{"compound": "MnHfSi", "space_group": "Cmcm", "method": "r2SCAN", "calculated band gap [eV]": 0.00}
{"compound": "PZT 50/50", "space_group": "P4mm", "system": "+2% strain along [100], no Poisson relaxation", "method": "PBE", "total energy per atom referenced to zero strain [meV per atom]": 2.968, "longitudinal stress in uniaxial tension (+) or compression (−) [GPa]": 3.636}
{"compound": "Cu₄In₃AlO₈", "space_group": "P2/m", "system": "+1% strain along [001], no Poisson relaxation", "method": "PBEsol", "me* [m0]": 0.49}
{"compound": "zinc germanium nitride", "space_group": "R-3m", "method": "LDA", "bulk modulus K [GPa]": 225}
{"compound": "VNb₂GeSi₅", "space_group": "I4mm", "system": "at 3 GPa", "method": "PBE", "dilatation ΔV/V [%]": -1.771}
{"compound": "Sc₂InN₃", "space_group": "P-3m1", "method": "PBEsol", "harmonic average of the effective mass of holes over crystal directions [m0]": 0.406}
{"compound": "Si3C5", "system": "sheet, -0.8% biaxial strain in its plane", "method": "r2SCAN", "remark": "doubtful", "ionization potential (IP) [eV]": 4.93}
{"compound": "Ni", "space_group": "Fm-3m", "method": "r2SCAN", "electronic DOS in a window of about ±0.2 eV centered on the Fermi energy [states/eV per atom]": 1.264, "average vF [10⁵ m/s]": 3.461, "spin polarization ratio near the Fermi energy [%]": -77.61, "maximum spin magnetic moment on a single atom [μB]": 0.759, "experiment": "ordered moment = 0.62 μB (for Ni, neutron scattering)"}
{"compound": "Al₂SeS", "space_group": "P-6m2", "system": "(0001) biaxial strain, ε = +2.25%", "method": "MACE-MPA-0+D3(BJ) (machine-learned potential)", "total energy per atom referenced to zero strain [meV per atom]": 8.080, "average in-plane stress (tensile positive) [GPa]": 2.337}
{"compound": "BaNbMnBi₂", "space_group": "I-4m2", "method": "SevenNet-0 (machine-learned potential)", "lowest optical phonon frequency at Γ (imaginary shown as negative) [1/cm]": 35.43}
{"compound": "CaZrIr₆Si₄", "space_group": "P6/mmm", "method": "PBE", "unit-cell parameter a [Å]": 5.500, "c-axis length [Å]": 7.415, "density ρ [g/cm³]": 11.94, "average distance from each atom to its closest neighbor [Å]": 2.551, "shortest bond length from Si to its first coordination sphere [Å]": 2.416, "distance from Si to its farthest first-shell neighbor [Å]": 2.466}
{"compound": "PbMo₅Ge₆", "space_group": "P3m1", "method": "MACE-MPA-0 (machine-learned potential)", "single-crystal elastic constant C11 [GPa]": 57.91, "single-crystal elastic constant C12 [GPa]": 57.21, "single-crystal elastic constant C13 [GPa]": 63.00, "single-crystal elastic constant C33 [GPa]": 131.8, "single-crystal elastic constant C44 [GPa]": -48.52}